Calculations on Zr3TaSe8 (space group R-3m) with rVV10+SOC yield a density of electronic states g(E) within roughly 0.4 eV on either side of the Fermi level of 0.350 states/eV per atom.
Calculations on InSbSe₂ (space group C2/m) with HSE06 (remark: doubtful: it includes the strain energy of another functional's geometry) yield a ΔHf of -0.40 eV per atom.
Calculations on thortveitite (scandium disilicate) with rigid-ion Morse (force field) yield a mean atomic volume of 11.7 A^3/atom. In experiments on it, the volume is 11.47 Å³/atom (diffraction).
Calculations on AlLaPbS₄ (space group P2₁/m) (at the lattice parameters of BaLaAlS₄) with r²SCAN yield an average nearest-neighbor distance of 2.398 Å and a mean Pb-site bond distance (CN = 8) of 3.304 Å.
Calculations on Al₅Cu₆W (space group Cmmm) with PBEsol (remark: without LO-TO splitting) yield a highest-frequency Γ mode without LO–TO splitting of 401 cm^-1.
With MACE-MPA-0 (machine-learned potential), we obtain for UPtSb (space group P63/mmc) (remark: without LO-TO splitting) a highest-frequency Γ mode without LO–TO splitting of 135 cm^-1.
Calculations on RuI₃ (ruthenium(III) iodide) (space group P6₃/mcm) with r²SCAN+rVV10 yield a mean atomic volume of 32.5 A^3/atom.
Calculations on ScPt3Ge (space group P4mm) with PET-OMat-S (machine-learned potential) yield a ΔHf of -0.82 eV per atom.
Calculations on Pt₂Pd₃Fe₃ (space group Pmmm) with SevenNet-0 (machine-learned potential) yield a ΔHf of -0.12 eV per atom.
Calculations on Bi₂CuFeAg₂O₈ (space group P4̄) with HSE06 yield a largest single-site spin moment (m_max) of 3.278 μB.
With PET-OMat-S (machine-learned potential), we obtain for NaInO₂ (sodium indate) (space group I4̄2d) (remark: doubtful: it relaxed to a cell whose proportions differ from the given one's by over 8%) a mean atomic volume of 16.5 A^3/atom.
Calculations on TiHf₃C₂S₂ (space group P3̄m1) (biaxial ε∥ = +2.4%, (0001) plane) with r²SCAN yield a length of lattice vector a of 3.417 Å, a unit-cell parameter c of 23.29 Å, a density ρ of 9.470 g/cm3, an average nearest-neighbor distance of 2.371 Å, a minimum distance from Ti to its nearest neighbors of 2.231 Å and a maximum distance from Ti to its first-shell neighbors of 2.231 Å.
Calculations on AlPd₇Ge₂ (space group I4/mmm) with BEEF-vdW yield a density of electronic states g(E) within roughly 0.2 eV on either side of the Fermi level of 0.315 states/eV per atom.
With PBEsol, we obtain for Ni₄Mn₂SiGe (space group P4/mmm) a density ρ of 8.148 g/cm3, an average nearest-neighbor distance of 2.449 Å and a mean Ni-site bond distance (CN = 14) of 2.632 Å.
Calculations on Tl3CdBi (space group P21/m) with PBEsol yield a mean atomic volume of 27.9 A^3/atom.
With PET-OMat-S (machine-learned potential), we obtain for Cu₃AsTe₄ (space group I4̄2m) a B0 of 53 GPa.
With r²SCAN, we obtain for NiVNb₂ (space group Ama2) (under uniaxial strain of +1.6% in the [010] direction) a length of lattice vector a of 4.975 Å, a b-axis lattice constant of 7.073 Å, a unit-cell parameter c of 6.881 Å, a density ρ of 8.106 g/cm3, an average nearest-neighbor distance of 2.521 Å and a minimum distance from V to its nearest neighbors of 2.450 Å.
Calculations on Ru₂BaAsP (space group I4mm) with HSE12s (remark: without LO-TO splitting) yield a highest-frequency Γ mode without LO–TO splitting of 377 cm^-1.
Calculations on Bi₂ScSeS₃Cl (space group Cm) (biaxial ε∥ = +1.5%, (001) plane) with MS0 yield a computed minimum direct energy gap of 2.334 eV.
With PET-OMat-S (machine-learned potential), we obtain for Co₂Cr₄CAs (space group P3̄m1) (remark: without LO-TO splitting) a highest-frequency Γ mode without LO–TO splitting of 714 cm^-1.
Calculations on Pt₂USi₂ (space group P4/nmm) with r²SCAN yield a mean atomic volume of 17.4 A^3/atom. As measured, it has a volume of 17.07 Å³/atom (diffraction).
Calculations on Mo3S4Se2 (space group Cm) (-1.5% biaxial strain in the (001) plane) with HSE06+D3 yield a mean atomic volume of 18.1 A^3/atom.
Calculations on SnPt₆Nb (space group P4/mmm) with PET-OMat-S (machine-learned potential) yield a mean atomic volume of 16.4 A^3/atom.
Calculations on Al₂Ga₂P₃Sb (space group R3m) with GFN1-xTB (tight binding) yield a mean atomic volume of 23.0 A^3/atom.